formula & symmetry & system & method & remark & result & lab value \\
\hline
wurtzite InN & P63mc & -2.4% uniaxial strain along [11-20] & vdW-DF2 & without LO-TO splitting & top optical phonon 511 cm-1 & InN (F-43m): highest zone-centre phonon 457 cm⁻¹ (film, Raman scattering) \\
Sc2InYN4 & P2/m & - & r²SCAN & - & mean distance from the Y site to its 6 nearest neighbours 2.376 Å & - \\
LaHBrI & P6$_{3}$mc, no. 186 & - & rVV10 & - & energy of formation -1.71 eV/atom & - \\
Ni$_{4}$ZnSb & C2/m, no. 12 & - & RPA@r2SCAN & - & energy of formation -0.11 eV/atom & - \\
Sr$_{2}$Bi$_{3}$ & Immm, no. 71 & - & r²SCAN & - & lowest optical phonon at the zone centre (negative if imaginary) 42.94 cm⁻¹ & - \\
SrCuSeF & P4/nmm, no. 129 & cell parameters taken from SrCuSF & PET-OMAD-S (machine-learned potential) & without LO-TO splitting & top optical phonon 335 cm-1 & - \\
ringwoodite (Mg$_{2}$SiO$_{4}$) & - & - & optB88-vdW & - & energy of formation -3.04 eV/atom & formation enthalpy -3.15 eV/atom (298.15 K) \\
LaCu2SnGe & I4mm & - & HSE06 & - & volume 20.0 Å³/atom & - \\
Rb$_{2}$TlInO$_{4}$ & P2/m, no. 10 & ε$_{biax}$ = +2% in the (010) plane, all other strains zero & HSE06 & - & calculated band gap 2.33 eV & - \\
Pb$_{2}$AlTaO$_{6}$ & Fm$\bar{3}$m, no. 225 & pressurized to 3 GPa & HSE06 & - & calculated smallest direct gap 3.765 eV & - \\
AlLaRu$_{2}$Ge$_{2}$ & P4mm, no. 99 & - & HSE06 & - & energy of formation -0.60 eV/atom & - \\
Nb$_{3}$N$_{5}$ & Cmcm, no. 63 & - & PBEsol & - & volume 12.7 Å³/atom & - \\
Rh$_{2}$CuTi$_{3}$ & Cmmm, no. 65 & - & PET-OMat-S (machine-learned potential) & - & lowest optical phonon at the zone centre (negative if imaginary) -82.07 cm⁻¹ & - \\
LaRhBN & P4/nmm, no. 129 & - & optPBE-vdW & - & volume 14.3 Å³/atom & - \\
3R-WS$_{2}$ & - & - & PET-OMAD-S+D3(BJ) (machine-learned potential) & - & volume 16.5 Å³/atom & volume 17.74 Å³/atom (diffraction) \\
Be4ZrTi & Immm & +1% biaxial strain in the (001) plane & r²SCAN & - & lowest optical phonon at the zone centre (negative if imaginary) 82.46 cm⁻¹ & - \\